Calculated properties

| Crystal | Space group | System | Method | Remark | Result | expt. |
|---|---|---|---|---|---|---|
| AgCsH2 | P4/mmm | - | a fit to the RPA's screening (on r2SCAN's bands) | - | inverse screening length μ 1.15 Å⁻¹ | - |
| Au3K3Sb2 | R-3m | - | r²SCAN | - | theoretical Kane energy parameter of the lowest vertical band-to-band transition 4.42 eV | - |
| MoSeTe | P63mc | - | rev-vdW-DF2 | - | magnetization M 0.00 μ_B/atom | - |
| IrNaS2 | P63/mmc | - | r2SCAN+rVV10 | - | formation energy per atom -0.83 eV atom⁻¹ | - |
| Br3Cl2Cs2H | R-3m | - | r²SCAN | - | theoretical minimum vertical gap between the valence and conduction bands 2.57 eV | - |
| Ni2P2Th | Pnma | - | r²SCAN | - | crystallographic density Dx 8.62 g/cc; energy relative to competing phases -56 meV per atom; cohesive energy (E_coh) 5.52 eV atom⁻¹; total density of states (TDOS) at EF 0.48 per eV per atom | - |
| AuGeLi | F-43m | - | r²SCAN | - | α_sol (flat surface) 20 %; −ε′/ε″ (633 nm) 2.63; optical reflectance for 633 nm light 85 %; daylight transmittance at a film thickness of 10 nm 47 %; reflectance difference between polarizations at 633 nm 0 points; ratio of the two largest principal plasma energies (smaller/larger) 1 | - |
| sodium oxalate | Fddd | - | r²SCAN | - | theoretical band gap 4.89 eV | - |
| GaSiY | P-6m2 | - | r2SCAN+rVV10 | - | formation energy per atom -0.73 eV atom⁻¹ | - |
| ZrPtSb | F-43m | - | r2SCAN, for the best-conducting or the mean polarisation | - | Epl of the lowest plasmon mode (best-conducting or average polarization) 14.58 eV | - |
| IrNSr | P42/mmc | - | PBEsol, harmonic | - | PBEsol frequency of the lowest zone-center optical mode (imaginary given as negative) 64 cm-1; highest Γ-point phonon frequency without LO-TO splitting (PBEsol) 855 cm-1; lowest phonon frequency at cell-doubling q-points (PBEsol, negative if imaginary) 37 cm-1; largest imaginary phonon frequency from PBEsol (shown as negative, 0 if none) 0 cm-1; maximum lattice vibrational frequency at the PBEsol level 919 cm-1; centroid of the PBEsol phonon density of states 274 cm-1 | - |
| AgCaBr3 | R-3c | temperature: 300 | PET-OMAD, anharmonic (SCPH) (on a structure that the potential relaxed and DFT didn't) | - | lowest static mode wavenumber in the superlattice at 300 K from SCPH using a machine-learned force field -12 cm-1; lowest cell-doubling ω_static (SCPH, 300 K, MLIP) -11 cm-1; degree of anharmonicity σ at 300 K from SCPH with a machine-learning potential 0.54 | - |
| K2MoO3F2 | Pna21 | - | r²SCAN | - | magnetization M 0.00 μ_B/atom | - |
| GeNiZn | F-43m | - | r2SCAN, for the best-conducting or the mean polarisation | above a zero of ε1 at 2.38 eV that is too damped to count | Epl of the lowest plasmon mode (best-conducting or average polarization) 16.42 eV | - |
| CoP2W | P63/mmc | - | phonons alone in r2SCAN, at 300 K | - | electronic mean free path ℓ at T = 300 K calculated with r²SCAN 5.0 nm | - |
| beta1-NiZn | P4/mmm | - | phonons alone in PBEsol, at 300 K | - | 300 K mean free path of conduction electrons 27.9 nm | - |
| Mg2Os(CN)6 | P-31m | - | r2SCAN+rVV10 | - | atomic volume 13.8 Å3/atom | - |
| KLiO | P63/mmc | - | HSE06 | - | magnetization M 0.00 μ_B/atom | - |
| lithium tetraborate | I41cd | - | GGA-PBEsol | - | magnetization M 0.00 μ_B/atom | - |
| Na3PO2S2 | Cm | - | r2SCAN+rVV10 | - | formation energy per atom -1.72 eV atom⁻¹ | - |
| boron thiophosphate | I222 | - | r2SCAN+rVV10 | - | theoretical minimum vertical gap between the valence and conduction bands 2.40 eV | BPS4 (alloy, Ibam): band gap = 3.3 eV (UV-vis-NIR spectroscopy) |
| Nb4VTe4 | I4/m | - | r²SCAN | - | square root of the Fermi-surface average of v_F² 1.95 10⁵ m/s | - |
| FeSe2Tl | Fdd2 | - | HSE06 | - | theoretical band gap 1.48 eV | FeSe2Tl (C2/m): band gap = 0.68 eV (electrical conductivity vs temperature) |
| CdSiTe4Tl2 | I-42m | - | r2SCAN+rVV10 | - | lowest Γ-point optical vibrational wavenumber 26 cm-1; highest zone-centre vibrational frequency including the LO shift 347 cm-1 | - |
| Li4Na2S3 | I4/mmm | - | the Bethe-Salpeter equation (on r2SCAN's bands) | - | BSE binding energy of the lowest singlet exciton 0.515 eV; energy separation from S1 to the first bright excitonic state 0.000 meV; energy difference ΔE between the first non-dark singlet state and the lowest singlet state 0.000 meV; total oscillator strength of the first bright excitonic transition 1.40 per nm³; polarization-maximized oscillator strength of the lowest bright excitonic transition 2.1 per nm³ | - |
| HfRh2Pt | P4/mmm | - | r²SCAN | - | formation energy per atom -0.95 eV atom⁻¹ | - |
| niobium dioxyfluoride | Imma | - | r²SCAN | - | theoretical Kane energy parameter of the lowest vertical band-to-band transition 0.00 eV | - |
| LuCu3Se2I2 | R3m | - | a calculation of effective masses (r2SCAN on HSE06's structure, without spin-orbit coupling) | - | ⟨mh*⟩ 1.199 m_0; electron DOS mass 0.44 m_0; minimum directional electron effective mass 0.274 m_0; electron effective mass in the heaviest direction 1.539 m_0; vertical energy gap from the conduction band edge to the next band up 1.09 eV; hole DOS mass 2.15 m_0 | - |
| Y2C2BrF | C2/m | - | r2SCAN+rVV10 | - | crystallographic density Dx 4.73 g/cc; energy relative to competing phases 32 meV per atom; cohesive energy (E_coh) 6.18 eV atom⁻¹; total density of states (TDOS) at EF 0.22 per eV per atom | - |
| Rb2LiTeI | P4/nmm | temperature: 300 | Boltzmann equation in PET-MAD, on a structure that the potential relaxed and DFT didn't | - | average lattice thermal conductivity at 300 K from the Boltzmann transport equation with a machine-learned potential 0.84 W/(m K); phonon thermal conductivity in the direction of highest conductivity at 300 K from Boltzmann transport calculations with an ML potential 1.13 W/(m K); smallest eigenvalue of κ_lat (ML potential, phonon BTE, T = 300 K) 0.24 W/(m K); max/min LTC anisotropy at 300 K (MLIP-BTE) 4.67; mean phonon thermal conductivity κph at 300 K for isotopically pure material (Boltzmann transport, machine-learned force field) 0.84 W/(m K); mean ratio of phonon linewidth to phonon frequency at 300 K from the Boltzmann equation with MLIP force constants 5.0 % | - |
| BaF6Te | Pm | - | r²SCAN | - | formation energy per atom -2.96 eV atom⁻¹ | - |
| CaB4O7 | Pmn21 | - | r²SCAN | - | crystallographic density Dx 3.35 g/cc; energy relative to competing phases 6 meV per atom; cohesive energy (E_coh) 6.69 eV atom⁻¹ | - |